According to HISS, the (100) surface of SrCuCo2F8 [Cmmm] (10.2 Å film) has a largest spin moment on one atom of 2.747 μB.

According to r2SCAN meta-GGA, a Zn_{Cu} center in 2H-CuAlO₂ [P6₃/mmc, No. 194] (1 of 8 replaced) has a lattice constant a of 2.842 Å, a lattice constant c of 11.41 Å, a mean distance from the doped site to its 2 nearest neighbours of 1.971 Å and a change in volume per atom of 0.805 %.

According to PET-OMAD-S (machine-learned potential), Ti₅Ge [Cmmm, No. 65] has a formation energy of -0.3 eV/atom.

According to DFT (PBEsol), Ti₃Pt₂NiGe₃ [Imm2, No. 44] has a bulk modulus of 164 GPa.

At the rVV10 level, a freestanding sheet of InGaSe₂ [Pmma, No. 51] (2-layer stack) shows an electron affinity of 4.8 eV.

According to r2SCANh, Ba₂UMnS₂O₄ [I4/mmm, No. 139] has a magnetic moment of 0.5 μB/atom.

According to DFT-LDA, a Si_{Ge}× center in Pt₅NiGeSi₂ [C2, No. 5] (supercell size: 36 atoms) has a density of states within about 0.4 eV of the Fermi level of 0.334 states/eV per atom.

At the DFT (PBEsol) level, SrTeF₆ [C2/m, No. 12] shows a shortest distance between two atoms of 2.079 Å.

At the PET-MAD-S 1.6 (machine-learned potential) level, Al₂S₂Se [I4₁md, No. 109] shows an elastic constant C44 of 23.50 GPa, a Poisson's ratio (Hill average) of 0.212, a longitudinal speed of sound in a polycrystal of 4.815 km/s, a transverse speed of sound in a polycrystal of 2.909 km/s and an elastic Debye temperature of 329.3 K.

At the r2SCAN+SOC level, a (100)-oriented surface of Ti₂Nb₃N₅ [C2/m, No. 12] (film thickness 10.2 Å) (remark: doubtful: it includes the strain energy of another functional's geometry) shows a surface energy of 1.7 J/m2.

At the vdW-DF level, an Al_{Ga} center in Hf₂FeIr₂CoGa₂ [P4̄m2, No. 115] (doped with 12.5% aluminum) shows a density of states within about 0.4 eV of the Fermi level of 0.401 states/eV per atom, a spin polarisation near the Fermi level of 2.75 %, a net spin moment of the cell of 3.499 μB and a largest spin moment on one atom of 0.967 μB.

According to BLYP, a Vac_{Sr}× center in SrPd₂Au₄ [I4/mmm, No. 139] (supercell size: 28 atoms) has a density of states within about 0.4 eV of the Fermi level of 0.421 states/eV per atom.

At the rVV10 level, a film, in (100) orientation, of Pb₂SnS₃ (slab thickness ca. 8 Å, Miller indices {110} in the underlying cubic lattice, Zn substitution at the outermost Pb positions) shows an ionization potential of 5.1 eV.

At the r2SCAN meta-GGA level, a Vac_{N}× center in Hf₄NO [P1̄, No. 2] (supercell size: 36 atoms) shows a density of states within about 0.4 eV of the Fermi level of 0.431 states/eV per atom.

According to HSE06 hybrid DFT, a neutral As vacancy (site 3 of 6) in InGa3Al2As6 [P1] (24-atom cell, from the pure elements) (remark: doubtful: it includes the strain energy of another functional's geometry) has a formation energy of 3.7 eV.

At the DFT (PBEsol) level, a W_{Cr} center in CrMnRh₆ [P4/mmm, No. 123] (1 of 4 replaced) shows a density of states within about 0.4 eV of the Fermi level of 0.958 states/eV per atom, a spin polarisation near the Fermi level of 31.27 %, a net spin moment of the cell of 13.46 μB and a largest spin moment on one atom of 3.059 μB.

At the HSE06 hybrid DFT level, a Vac_{Te}× center (site 3 of 5) in Sn₂Ge₄SeTe₅ [Pm, No. 6] (supercell size: 24 atoms) shows a calculated gap between filled and empty levels of 0.196 eV.

At the DFT (PBEsol) level, Mg₆RhAg₂ [P3̄m1, No. 164] shows a formation energy of -0.2 eV/atom.

At the r2SCAN meta-GGA level, a Vac_{Mn}× center in Mn₂Pd₉Ag [P4/mmm, No. 123] (supercell size: 48 atoms) shows a density of states within about 0.4 eV of the Fermi level of 0.760 states/eV per atom, a spin polarisation near the Fermi level of -18.02 %, a net spin moment of the cell of 39.7 μB and a largest spin moment on one atom of 4.287 μB.

At the DFT (PBEsol) level, Mg₈Ag₂In [Imm2, No. 44] (remark: without LO-TO splitting) shows a highest zone-center phonon of 284 cm-1.

According to DFT (PBEsol), the (11-20) surface of MnSe [P63/mmc] (5.6 Å film) (remark: not the ground state) has a mean distance to the nearest neighbour of 2.474 Å, a distance between the film's outermost nuclei of 3.970 Å and a shortest distance between two atoms of 2.466 Å.

According to r2SCAN meta-GGA, a freestanding sheet of Sn₂S₃Te has an ionization potential of 6.2 eV.

In experiments on KBiS2 (R-3m), the optical gap is 1.55 eV (at room temperature, by diffuse reflectance, on a powder). At the HSE06 hybrid DFT level, a Vac_{K}× center in KBiS₂ [P3̄m1, No. 164] (supercell size: 36 atoms) shows a calculated widest gap near the Fermi level of 1.873 eV and a calculated gap between filled and empty levels of 0.000 eV.

At the DFT (PBEsol) level, LaSbO4 [C2/c] shows a median energy of the optical transitions of 8.295 eV.